Calculated properties

## K2O (space group C2/m)
r2SCAN results
mean atomic volume: 24.7 Å³ per atom
measured: K2O (Fm-3m): volume = 22.22 Å³/atom (diffraction)

## bixbyite In2O3 (space group Ia-3), spin-restricted
r2SCAN results
mean atomic volume: 13.1 Å³ per atom
measured: In2O3 (Ia-3): volume = 12.94 Å³/atom (diffraction)

## Ti2N2S (space group P63/mmc)
r2SCAN results
mean atomic volume: 12.0 Å³ per atom

## CaB3O7H3 (space group P21/c)
r²SCAN0 results
mean atomic volume: 8.6 Å³ per atom
measured: volume = 8.75 Å³/atom (diffraction)

## GaZnSi2P4 (space group P21/m)
r²SCAN+rVV10 results
mean atomic volume: 19.5 Å³ per atom

## Ru4C (space group R-3m), no spin
r2SCAN results
mean atomic volume: 12.1 Å³ per atom

## Cu2CSe3 (space group P2)
r²SCAN+rVV10 results
mean atomic volume: 17.8 Å³ per atom

## Ag3LaSb2 (space group I4/mmm)
r²SCAN+rVV10 results
mean atomic volume: 23.3 Å³ per atom